r2SCAN+rVV10 predicts that BaI8ThTl2 [P2/m] has a volume of 49 Å³ per atom.
r2SCAN meta-GGA predicts that CeS6Y3 [P21/m] has a volume of 24 Å³ per atom.
r2SCAN meta-GGA gives ScTiPt6 [P4/mmm] a volume of 15 Å³ per atom.
r2SCAN meta-GGA predicts that CuNi3Pd4 [C2/m] has a volume of 13 Å³ per atom.
r2SCAN meta-GGA gives CuPt4Se8 [F-43m] a volume of 22 Å³ per atom.
r2SCAN+U+rVV10 predicts that KNiFe2Br8 [P1] has a volume of 30 Å³ per atom.
r2SCAN meta-GGA predicts that Ge3Pt4SiSr2 [P-4m2] has a volume of 19 Å³ per atom.
r2SCAN+U predicts that MgMnV(PO4)2F2 [P-1] has a volume of 12 Å³ per atom.
r2SCAN meta-GGA gives Ca2La3N6Np [P-1] a volume of 17 Å³ per atom.
r2SCAN meta-GGA predicts that Y6ZnS5 [C2/m] has a volume of 22 Å³ per atom.
r2SCAN+U predicts that MnO16P4V3 [Pm] has a volume of 12 Å³ per atom.
r2SCAN meta-GGA predicts that AuRhY2 [Amm2] has a volume of 22 Å³ per atom.
r2SCAN meta-GGA gives CuIn2S3Se [P1] a volume of 24 Å³ per atom.
r2SCAN meta-GGA predicts that Zr6Zn5Al [Immm] has a volume of 19 Å³ per atom.
r2SCAN meta-GGA gives O2Si [I4/mmm] a volume of 19 Å³ per atom. Measurements on O2Si (P3221) find a volume of 12.56 Å³/atom (diffraction).
r2SCAN meta-GGA gives AgCu3Sc2 [P4mm] a volume of 16 Å³ per atom.
r2SCAN meta-GGA gives Mn3Pd4Pt [Cmmm] a volume of 15 Å³ per atom.
r2SCAN meta-GGA predicts that Fe2NiPt [I4/mmm] has a volume of 13 Å³ per atom.
r2SCAN meta-GGA predicts that O6ReTc [Fm-3m] has a volume of 13 Å³ per atom.
r2SCAN meta-GGA predicts that AsGeLaRu2 [I4mm] has a volume of 19 Å³ per atom.
r2SCAN meta-GGA predicts that GeIr4La2Sn3 [P-4m2] has a volume of 21 Å³ per atom.
r2SCAN meta-GGA predicts that Au8LaZn4 [I4/mmm] has a volume of 18 Å³ per atom.
r2SCAN+rVV10 predicts that PaTe3 [P21/m] has a volume of 32 Å³ per atom.
r2SCAN meta-GGA gives Ni3Cu [Pmm2] a volume of 11 Å³ per atom.